DFT results

Compound	Symmetry	System	Method	Result	experimental value
W7Tc5Zn2Si22	Cmmm	-	DFT (PBEsol)	density 8.86 g/cm³; energy above competing phases 12 meV/atom; states at Fermi level 0.16 per eV per atom	-
L21 Co2TaSi	-	-	DFT (r2SCAN)	density 10.87 g/cm³; energy above competing phases 154 meV/atom; cohesive energy 5.85 eV/atom; states at Fermi level 0.25 per eV per atom	-
cubic ThOs4Sb12	No. 204	-	r²SCAN+rVV10	density 10.10 g/cm³; energy above competing phases -14 meV/atom; cohesive energy 4.59 eV/atom	-
tetragonal ZnBeTe2	No. 122	-	DD-r²SCANH with spin-orbit coupling	excess of the least direct gap over the band gap by DD-r2SCANH 0.08 eV	-
tetragonal WRh4Zn3	No. 123	-	DFT (r2SCAN)	net magnetic moment 0.00 μB per atom	-
(11-20)-oriented rhombohedral Ti4CoBe3 surface	No. 166	-	DFT (r2SCAN)	surface energy 2.32 J/m²	-
monoclinic WTe2	No. 12	-	r²SCAN+rVV10	volume 26.4 Å³ per atom	-
Li3MgBeAl7Sb4Te8	P1	(110) surface	r²SCAN+rVV10	surface energy 0.50 J/m²	-
cubic W3Ru3C	No. 227	-	DFT (r2SCAN)	net magnetic moment 0.00 μB per atom	-
monoclinic Hf2Bi	No. 12	-	DFT (r2SCAN)	density 13.34 g/cm³; energy above competing phases -27 meV/atom; cohesive energy 5.21 eV/atom; states at Fermi level 0.39 per eV per atom	-
tetragonal MgZnO2	No. 141	-	hybrid DFT (HSE06)	theoretical least direct gap 4.89 eV	MgZnO2 (alloy, P63mc): band gap = 4.5 eV (film)
tetragonal Mg5InAl9Te20	No. 82	-	r²SCAN+rVV10	volume 32.5 Å³ per atom	-